First-principles data

When C4Cl6 [R-3, no. 148] is calculated with r2SCAN+rVV10, the ρ_calc is 2.03 g/cc, the E_hull (compound itself excluded from the hull) is 310 meV atom⁻¹ and the E_coh is 3.80 eV atom⁻¹.
When Ca2WPN5 [P2] is calculated with PBEsol, the formation energy is -0.96 eV atom⁻¹.
We ran r²SCAN on Zr2TeBr6 [C2/m, no. 12] and found that its formation energy is -1.50 eV atom⁻¹.
When SrFe2O4 [P21/m] is calculated with r²SCAN, the volume per atom is 13.0 Å^3/atom. Measurements on SrFe2O4 (P21/c) find a volume of 14.32 Å³/atom (diffraction).
We ran PBEsol on MgVO3 [R-3] and found that its ρ_calc is 4.16 g/cc and its density of states at the Fermi level is 0.48 per eV per atom.
We ran r²SCAN on L12 ScPt3 and found that its volume per atom is 15.7 Å^3/atom. Experimentally, it has a volume of 15.50 Å³/atom (diffraction).
We ran HSE06 on CaZr2CN2 [P-3m1] and found that its calculated band-gap energy is 0.00 eV.
We ran PBE on Sr2InTaO6 [I4/m, no. 87] and found that its calculated E_g^dir is 4.00 eV. In experiments on Sr2InTaO6 (P21/c), the band gap is 3.84 eV (powder, diffuse reflectance).